Calculated properties

crystal, space group, system, method, remark, result, measured
6H-SiC, -, "initial structure: P63mc, variant 1", PET-OMAD-S (machine-learned potential), -, in-plane (⊥ c) lattice thermal conductivity at 300 K 406.0 W/mK, "thermal conductivity = 490 W/(m K) (6H, single crystal, in the basal plane, 300 K, high purity)"
monoclinic Cu3LaAl2O6, C2/m, -, PBE+U, -, volume 12.7 Å3/atom, -
cubic Cs2AgBiBr6, Fm-3m, -, DFT (r2SCAN), -, K0 25 GPa, bulk modulus = 27.3 GPa
GaBAs2, R3m, -1.5% biaxial strain in the (0001) plane, DFT (r2SCAN), -, out-of-plane strain normal to (0001) 0.514 %, -
trigonal In3Sb2As, P3m1, -, PBE+D3(BJ), doubtful, electronic DOS in a window of about ±0.2 eV centered on the Fermi energy 0.033 states/eV per atom, -
hexagonal LiGaGe, P63mc, -, DFT-PBEsol, -, volume 16.9 Å3/atom, volume = 17.07 Å³/atom (diffraction)
tetragonal ordered W0.6Mo0.4, I4/mmm, -, DFT-PBEsol, -, "ρph(300 K) in the ab plane 5.686 μΩ cm; ρc (phonon-limited, 300 K) 5.976 μΩ cm; λ 0.331; electronic mean free path at T = 300 K 14.28 nm", -
rutile GeO2, -, biaxially strained by -1.5% in the (001) plane, DFT-PBEsol, -, unit cell dimension a 4.355 angstrom; unit-cell edge length c 2.912 angstrom; mass density 6.291 g/cc; mean nearest-neighbour distance 1.881 angstrom; shortest center-to-vertex distance in the Ge coordination polyhedron 1.881 angstrom; distance from Ge to its farthest first-shell neighbor 1.886 angstrom, "unstrained GeO2 (rutile, P42/mnm): a = 4.395, c = 2.859 Å, density = 6.277 g/cm³"
trigonal ordered Ga0.5Al0.5N, P3m1, biaxially strained by +1.2% in the (0001) plane, RPBE, -, mh* (harmonic average over directions) 1.667 mₑ; strain energy 3.950 meV/atom; average of the two in-plane principal stresses (tension taken as positive) 4.707 GPa, -
zinc-blende GaP, -, biaxially strained by -0.8% in the (001) plane, DFT-PBE, doubtful, me* 0.31 mₑ, "GaP (F-43m): electron mass = 0.25 m_e (n-type, cyclotron mass, B along [100], pulsed-field cyclotron resonance)"
hexagonal close-packed Re, -, biaxially strained by -3% in the (10-10) plane, LDA+SOC, -, electronic DOS in a window of about ±0.2 eV centered on the Fermi energy 0.831 states/eV per atom, -
cubic Sr4Te3O, Pm-3m, -, rSCAN, doubtful: it includes the strain energy of another functional's geometry, formation energy from the elements -1.88 eV/atom, -
rhombohedral Ba2SrAl3Ge3H3, R3, -, DFT-PBE, -, S-wave velocity of the polycrystalline material 2.897 km s⁻¹; θD^el 344.0 K, -
TiWC, R3m, -, PW91, -, electronic DOS in a window of about ±0.2 eV centered on the Fermi energy 0.710 states/eV per atom; ⟨vF⟩ 2.582 10⁵ m/s, -
TaWN, P3m1, -, DFT (r2SCAN), -, K0 318 GPa, -
YScIn2N4, R3m, -, DFT-PBEsol, -, "lowest zone-center optical phonon frequency (negative if imaginary) 88.72 cm⁻¹; average ε∞ 9.919; lattice thermal conductivity at 300 K, averaged over x, y and z 6.968 W/mK; in-plane (⊥ c) lattice thermal conductivity at 300 K 8.000 W/mK; orientation-averaged phonon thermal conductivity at 300 K for isotopically pure material 6.971 W/mK; direction-averaged n(0) 3.149", -
breithauptite (NiSb), P63/mmc, -, DFT-PBE, -, electronic DOS in a window of about ±0.2 eV centered on the Fermi energy 0.514 states/eV per atom; ⟨vF⟩ 6.636 10⁵ m/s, -
trigonal SrGaSiH, P3m1, biaxially strained by -2% in the (0001) plane, PBE+D3(BJ), -, calculated electronic band gap 0.44 eV, -
layered LiNbO2, -, -, DFT-PBEsol, -, "lowest zone-center optical phonon frequency (negative if imaginary) 70.57 cm⁻¹; lattice thermal conductivity at 300 K, averaged over x, y and z 22.36 W/mK; in-plane (⊥ c) lattice thermal conductivity at 300 K 31.03 W/mK; phonon thermal conductivity along the c-axis at 300 K 5.030 W/mK; orientation-averaged phonon thermal conductivity at 300 K for isotopically pure material 22.75 W/mK", -
tetragonal PbZnS2, P-4m2, -, DFT-PBE, -, volume 27.2 Å3/atom, -
LiMg, P4/mmm, 1 + 1 superlattice, DFT-PBEsol, -, calculated electronic band gap 0.00 eV, -
trigonal AlBN2, P3m1, uniaxial strain ∥ [1-100]: -2.25%, DFT-PBE, -, mh* (harmonic average over directions) 0.847 mₑ; strain energy 4.959 meV/atom; tension-positive uniaxial stress -8.418 GPa, -
rutile SnO2, P42/mnm, "ε = +1% along [001], all other strain components zero", rigid-ion Morse (force field), -, strain energy 1.548 meV/atom; tension-positive uniaxial stress 4.103 GPa, -
cubic TiNiGe, F-43m, with the lattice vectors of TiNiSb, DFT-PBEsol, -, net magnetic moment μ 0.00 μ_B/atom, -
hcp Cd, P63/mmc, external pressure of 2 GPa, DFT-PBEsol, -, electronic DOS in a window of about ±0.2 eV centered on the Fermi energy 0.263 states/eV per atom, -
cubic antiperovskite Ca3NBi, -, -, DFT (LDA), -, volume 22.0 Å3/atom, volume = 23.36 Å³/atom (diffraction)
orthorhombic MoGeSi, Fdd2, -, revPBE, doubtful: it includes the strain energy of another functional's geometry, formation energy from the elements -0.17 eV/atom, -
tetragonal TiHfCO, P4/mmm, -, DFT-PBEsol, -, "mean ρ0 × λ over crystal directions 8.145 10⁻¹⁶ Ω m²; basal-plane resistivity scaling figure of merit (ρ0λ) 7.566 10⁻¹⁶ Ω m²; bulk resistivity × MFP, c direction 9.617 10⁻¹⁶ Ω m²; isotropic Poisson ratio (VRH) 0.246; speed of sound (longitudinal, polycrystalline) 6.864 km s⁻¹; S-wave velocity of the polycrystalline material 3.985 km s⁻¹", -
tetragonal ordered Al0.5In0.5Sb, P-4m2, -, DFT (LDA), -, calculated electronic band gap 0.54 eV, -
tetragonal B4PAsSb2, I-42m, -, MS2, -, volume 15.0 Å3/atom, -
vacancy-ordered double perovskite Cs2GeCl6, Fm-3m, with the lattice vectors of Cs2SnCl6, DFT (r2SCAN), -, calculated electronic band gap 2.72 eV, -
tetragonal SiS2, I-42d, "-4.5% (001) biaxial strain, out-of-plane dimension fixed", PET-OMat-S (machine-learned potential), -, strain energy 15.57 meV/atom; average of the two in-plane principal stresses (tension taken as positive) -2.629 GPa, -